First-principles data

trigonal Ga2AlBSb4 (No. 156), ε_biax = +2% in the (0001) plane, all other strains zero by PBEsol (remark: without LO-TO splitting) => maximum zone-center phonon frequency (no LO-TO splitting) 507 1/cm
Rb2NbSeBr3Cl2 (Fmm2) by PBEsol (remark: without LO-TO splitting) => maximum zone-center phonon frequency (no LO-TO splitting) 336 1/cm
Mg5CdZn4Sn2 (I4/mmm), +2.4% biaxial strain in the (001) plane by PET-OMat-S (machine-learned potential) (remark: without LO-TO splitting) => maximum zone-center phonon frequency (no LO-TO splitting) 218 1/cm
monoclinic Ag2AcLaSe4 (No. 10) by PBEsol (remark: without LO-TO splitting) => maximum zone-center phonon frequency (no LO-TO splitting) 167 1/cm
tetragonal Zr2MoAu (No. 123) by HISS (remark: doubtful: differences from other cells or methods may come from unequal k-meshes, smearings or other settings; without LO-TO splitting) => maximum zone-center phonon frequency (no LO-TO splitting) 240 1/cm
rhombohedral Mg3AlGaSe6 (No. 160), +3% [1-100] uniaxial strain by r2SCAN+D3(BJ) (remark: without LO-TO splitting) => maximum zone-center phonon frequency (no LO-TO splitting) 366 1/cm
tetragonal Na2MgSiSe4 (No. 121) by vdW-DF2 (remark: without LO-TO splitting) => maximum zone-center phonon frequency (no LO-TO splitting) 388 1/cm
beta-cristobalite silica (No. 122), -2% [110] uniaxial strain by PBEsol (remark: without LO-TO splitting) => maximum zone-center phonon frequency (no LO-TO splitting) 1102 1/cm; vs observed: unstrained SiO2 (P42/mnm): highest zone-centre phonon = 966.2 cm⁻¹ (Raman)